First-principles data

| Compound | Space group | System | Method | Mean atomic volume [Å³/atom] | expt. |
|---|---|---|---|---|---|
| TaZrAl$_4$ | #216 | - | r2SCAN meta-GGA | 16.5 | - |
| ordered Mg$_{0.5}$Hg$_{0.5}$Te | #31 | -0.75% uniaxial strain along [010] | DFT (PBEsol) | 33.8 | - |
| Ir$_2$ZnAl | #221 | - | DFT (PBEsol) | 13.3 | - |
| MnCo$_4$Pd | #10 | - | DFT (PBEsol) | 11.6 | - |
| GaIn$_3$AlN$_5$ | #160 | -1.5% uniaxial strain along [11-20] | PET-OMAD-S (machine-learned potential) | 13.6 | - |
| Ba$_2$PtCu | #160 | -0.75% biaxial strain in the (0001) plane | r2SCAN meta-GGA | 36.6 | - |
| Sr$_3$MnO | #221 | - | DFT (PBEsol) | 27.2 | - |
| Cu2MgCl4 | Aem2 | at 1 GPa | r2SCAN meta-GGA | 21.4 | - |
| cubic antiperovskite Ca$_3$SnO | - | +0.75% uniaxial strain along [111] | DFT (PBEsol) | 21.9 | unstrained Ca3SnO (Pm-3m): volume 22.59 Å³/atom (diffraction) |
| Sr2NaAuO4 | P4/mmm | - | SevenNet-l3i5 (machine-learned potential) | 15.5 | - |
| In6S7 | P21/m | +0.8% uniaxial strain along [010] | DFT (PBEsol) | 22.6 | unstrained In6S7 (P21/m): volume 22.86 Å³/atom (diffraction) |
| PtPd$_5$As | #123 | - | r2SCAN meta-GGA | 15.7 | - |